r2SCAN meta-GGA predicts that La2MgCu2 (Cmmm) has a resistivity at 300 K of 56.8 μΩ cm.
r2SCAN meta-GGA predicts that monoclinic Ca₂LaSbO₆ (Pc) has a shear modulus of 66 GPa and a Young's modulus of 170 GPa.
r2SCAN meta-GGA gives SmNbO4 (C2/c) a formation energy of -3.44 eV per atom.
r2SCAN, harmonic gives MgPd2Cu (Fm-3m) (element: Cu) a lowest optical phonon at Γ (negative if imaginary) by r2SCAN of 144 cm⁻¹, a highest phonon at Γ without the LO shift by r2SCAN of 287 cm⁻¹, a lowest phonon among the waves that double the cell (negative if imaginary) by r2SCAN of 60 cm⁻¹, a most imaginary phonon (negative, or 0 if there is none) by r2SCAN of 0 cm⁻¹, a top of the phonon spectrum by r2SCAN of 294 cm⁻¹ and a mean phonon frequency by r2SCAN of 169 cm⁻¹.
r2SCAN meta-GGA gives tetragonal CuZn₂InSe₄ (I4̄) a formation energy of -0.70 eV per atom.
HSE06+D3 predicts that orthorhombic SrSnS₃ (Pnma) has a calculated least direct gap of 1.94 eV, a density of 4.64 g/cm³ and an energy above competing phases of -32 meV/atom.
HSE06 hybrid DFT gives trigonal SrCu₂GeS₄ (P3₂21) a net magnetic moment of 0.00 μB per atom.
rev-vdW-DF2 gives cubic NbWMoRe (F4̄3m) a formation energy of -0.15 eV per atom.
r2SCAN+rVV10 predicts that cubic Rb₂NaSbCl₆ (Fm3̄m) has a quadrupole coupling of ¹²¹Sb of 0.00 mm/s.
HSE06 hybrid DFT gives NaLiI2 (Pmn21) a calculated least direct gap of 4.58 eV.
r2SCAN meta-GGA gives tetragonal K₃Li₂Au (P4/nmm) an energy above competing phases of 63 meV/atom and a states at Fermi level of 0.52 per eV per atom.
r2SCAN+rVV10 gives orthorhombic YNi₃Be₂ (Cmmm) a density of 6.36 g/cm³, an energy above competing phases of 84 meV/atom, a cohesive energy of 4.84 eV/atom and a states at Fermi level of 0.56 per eV per atom.
HSE06 hybrid DFT gives rhombohedral MgGa₂N₂ (R3̄m) a calculated band gap of 2.39 eV.
r2SCAN meta-GGA predicts that rhombohedral CsBi₂F₇ (R3̄m) has a highest vibration at Γ, without the longitudinal shift of 474 cm⁻¹.
r2SCAN+D4 predicts that triclinic Hg₃Sb₂F₁₂ (P1̄) has a volume of 18.6 Å³ per atom.
HSE06 with spin-orbit coupling predicts that hexagonal BaHAt (P6̄m2) has a valley splitting of the valence edge in HSE06 of 0.000 meV.
r2SCAN meta-GGA predicts that orthorhombic RbGa₃Ge₃Te₂ (Amm2) has a net magnetic moment of 0.00 μB per atom.
r2SCAN meta-GGA gives tetragonal TlHS (I4/m) a mean electron effective mass of 0.37 electron masses.
r2SCAN meta-GGA gives orthorhombic Ba₂AgAuPb₆ (Amm2) a net magnetic moment of 0.00 μB per atom.
Experimentally, SnSeS (alloy, P-3m1) has a band gap of 1.59 eV (nanostructure, diffuse reflectance). HSE06 hybrid DFT predicts that monoclinic SnSeS (P2₁/m) has a calculated band gap of 1.45 eV.
r2SCAN meta-GGA gives rhombohedral TlCoS₂ (R3̄m) a volume of 18.7 Å³ per atom.
DFT-LDA predicts that cubic CsBF₄ (caesium tetrafluoroborate) (F4̄3m) has a static dielectric constant of 4.4.
r2SCAN meta-GGA predicts that CdZn2PBr3 (Pm) has an electronic permittivity by r2SCAN of 4.61.
r2SCAN meta-GGA predicts that rhombohedral K₃N (potassium nitride) (R3̄c) (no spin) has a calculated band gap of 0.00 eV.